First-principles data

r²SCAN predicts that GeSi2O6 (C222) (+3% biaxial strain in the (010) plane, other dimensions held) has a calculated band gap of 4.91 eV. HSE03 gives a nanosheet of LaScGeI2 (fixed LaYGeI2 cell) a calculated band gap of 0.70 eV. HSE06+D3(BJ) gives Mg3SeTe2 (Imm2) (+3% uniaxial strain along [100], other dimensions held) a calculated band gap of 2.99 eV. B3LYP predicts that AlN (P63/mmc) has a calculated band gap of 6.66 eV. As measured, AlN (P63mc) has a band gap of 6.28 eV. PBEsol predicts that AuAg7InSn (#6) has a calculated band gap of 0.00 eV. HSE06@PBE predicts that In4Ga4S3Se5 (P3m1) has a calculated band gap of 1.23 eV. LDA gives a sheet of InBr a calculated band gap of 2.29 eV. HSE06 gives Sn3Ge5 (Pm) a calculated band gap of 0.00 eV. mBJ predicts that Hf3Si3N8 (#146) has a calculated band gap of 3.85 eV. PBEsol+D3(BJ) predicts that zinc-blende cadmium sulphide (#216) (under uniaxial strain of +1.5% in the [001] direction) has a calculated band gap of 1.23 eV. Experimentally, unstrained CdS (zincblende, F-43m) has a band gap of 2.4 eV (300 K, direct). HSE06@PBE predicts that GaAlO3 (#148) (-0.8% equibiaxial strain in (0001)) has a calculated band gap of 5.67 eV. Experiment gives GaAlO3 (alloy, R-3c) a band gap of 6.45 eV (film, XPS energy-loss onset). PBE+D3(BJ) predicts that MgZn3O4 (#156) (-1.5% equibiaxial strain in (0001)) has a calculated band gap of 1.11 eV. As measured, MgZn3O4 (alloy, P63mc) has a band gap of 3.83 eV (film, optical absorption).